Computed values

With PET-MAD-S 1.6 (machine-learned potential), we obtain for zirconium(IV) carbide (ZrC) (space group P6_3/mmc, #194) a volume of 14 Å³/atom. Experimentally, ZrC (Fm-3m) has a volume of 12.98 Å³/atom (298 K, diffraction).